HSEsol gives a 2D slab of VSe2 (vanadium diselenide) (uniaxially strained by +1% along a shortest lattice vector) (remark: not the ground state; doubtful: this k-mesh is coarse for a metal) a work function of 5.26 eV.
DFT-PBE gives monoclinic Al4Te2SeS (Pm) ((100) in-plane biaxial strain of +1%) a lattice constant a of 6.084 Å, a lattice constant b of 4.017 Å, a lattice constant c of 9.618 Å, a density of 3.350 g/cm³, a mean distance to the nearest neighbour of 2.505 Å and a shortest distance from Al to its first shell of neighbours of 2.340 Å.
rev-vdW-DF2 gives alpha-germanium monosulfide ((100) in-plane biaxial strain of +3.6%) a volume of 22.0 Å³ per atom. As measured, unstrained GeS (Pnma) has a volume of 20.48 Å³/atom (diffraction).
PBE+rVV10L+U gives cubic SrPbZrTiO6 (F-43m) a theoretical smallest direct gap of 2.874 eV.
DFT (LDA) predicts that cubic ordered In0.75Ga0.25P (I-43m) has a volume of 18.8 Å³ per atom.
SevenNet-l3i5 (machine-learned potential) predicts that orthorhombic Sc2PI (Fmmm) (under 3 GPa) has a volume of 21.7 Å³ per atom.
revPBE predicts that tetragonal Sr2PbSnO6 (P4/mmm) (remark: doubtful) has a density of states within about 0.2 eV of the Fermi level of 0.032 states/eV per atom.
DFT-PBEsol predicts that monoclinic Ti3SiO8 (C2/m) has a volume of 9.7 Å³ per atom.
WC predicts that cubic Na2O (disodium oxide) (Pn-3m) (at the lattice parameters of Ag2O) (remark: doubtful) has a hole mass (harmonic mean over directions) of 0.823 m_e.
DFT-r2SCAN predicts that trigonal TaMoN2 (P-3m1) has an energy of formation of -0.79 eV per atom.
PET-OMat-S (machine-learned potential) predicts that tetragonal ScPb2SbO6 (P4/mmm) (P4/mmm ordering, 67% unlike pairs) has an energy relative to the Fm-3m order of 39.02 meV/atom.
HSE06@PBE gives orthorhombic ordered Ge0.25Si0.75O2 (Pmmm) (under 15 GPa) a theoretical smallest direct gap of 6.726 eV.
RPBE predicts that orthorhombic TiVSi2 (Cmmm) (under 4 GPa) has a density of states at the Fermi level of 0.654 states/eV per atom.
SevenNet-l3i5 (machine-learned potential) predicts that hexagonal YFe2 (P63/mmc) has an elastic constant C44 of 30.26 GPa.
revPBE gives VWO5 (I4mm) an energy of formation of -2.01 eV per atom.
DFT-PBEsol predicts that PbSnHfTiO6 (F-43m) (at 3 GPa) has a lattice constant a of 7.984 Å, a density of 8.461 g/cm³, a mean distance to the nearest neighbour of 2.127 Å, a shortest distance from Ti to its first shell of neighbours of 1.939 Å, a longest distance from Ti to its first shell of neighbours of 1.939 Å and a change in volume of -1.544 %.
PET-MAD-S 1.6 (machine-learned potential) gives GeC (P63/mmc) (started as NiAs type) (remark: doubtful: it includes the strain energy of another functional's geometry) an energy of formation of 1.41 eV per atom.
PW91 gives D03-ordered triiron aluminide a density of states within about 0.2 eV of the Fermi level of 0.896 states/eV per atom, a mean Fermi velocity of 2.434 10⁵ m/s, a spin polarisation near the Fermi level of -45.38 % and a largest spin moment on one atom of 2.335 μB. When it is measured, the ordered moment is 1.46 μB (D03, for Fe, Fe1 site).
DFT-r2SCAN predicts that tetragonal ZrTaSi2 (P4/mmm) has a bulk modulus of 140 GPa.
DFT-PBE predicts that rhombohedral LaAlO3 (R-3c) (-0.8% biaxial strain in the (0001) plane) has a theoretical smallest direct gap of 4.082 eV. Measurements on unstrained LaAlO3 (R-3c) find a band gap of 5.6 eV (single crystal, optical measurement).
SevenNet-0 (machine-learned potential) gives orthorhombic Al3BSb2As2 (Pmm2) (remark: without LO-TO splitting) a top optical phonon of 570 cm⁻¹.
DFT-PBE predicts that monoclinic In4HfZrSi2O14 (Cm) has an energy of formation of -2.32 eV per atom.
GW (G₀W₀@PBEsol) predicts that monoclinic ordered Al0.75In0.25N (Cm) has a theoretical band gap of 3.62 eV.
revPBE gives Sr2HfTiN4 (C2/m) an energy of formation of -1.36 eV per atom.
MACE-MPA-0 (machine-learned potential) gives monoclinic CuGaAsCl (Cc) (+0.75% [010] uniaxial strain) a volume of 24.1 Å³ per atom.
DFT-r2SCAN predicts that cubic Co (cobalt) (Fm-3m) has a net moment of 1.83 μB per atom. Measurements on it find a saturation moment per atom of 1.7 μB (fcc, bulk phase value).
DFT-PBEsol gives Ge2HfN4 (Cc) (+1.5% biaxial strain in the (100) plane) an energy relative to the unstrained cell of 6.040 meV/atom and a mean in-plane stress, positive in tension of 5.441 GPa.
AM05 predicts that cubic TiSi2 (titanium disilicide) (Fm-3m) has a density of states within about 0.2 eV of the Fermi level of 1.065 states/eV per atom and a mean Fermi velocity of 3.498 10⁵ m/s.
DFT-r2SCAN predicts that tetragonal ScP2S4I (P4/mmm) (under 3 GPa) has a lattice constant a of 4.402 Å, a lattice constant c of 9.609 Å, a density of 3.229 g/cm³, a mean distance to the nearest neighbour of 2.378 Å, a shortest distance from S to its first shell of neighbours of 2.283 Å and a longest distance from S to its first shell of neighbours of 2.283 Å.
vdW-DF-cx gives InN (indium(III) nitride) (remark: without LO-TO splitting) a top optical phonon of 538 cm⁻¹. Measurements on InN (F-43m) find a highest zone-centre phonon of 457 cm⁻¹ (film, Raman scattering).
PET-OMAD-S (machine-learned potential) predicts that monoclinic InAl2AsBi2 (Cm) has a lowest optical phonon at the zone centre (negative if imaginary) of 33.71 cm⁻¹.
DFT-PBEsol predicts that monoclinic Zr4Ti3N7 (C2/m) ((001) in-plane biaxial strain of -2%) has a lattice constant a of 13.39 Å, a lattice constant b of 3.054 Å, a lattice constant c of 7.741 Å, a density of 6.846 g/cm³, a mean distance to the nearest neighbour of 2.137 Å and a shortest distance from Ti to its first shell of neighbours of 2.092 Å.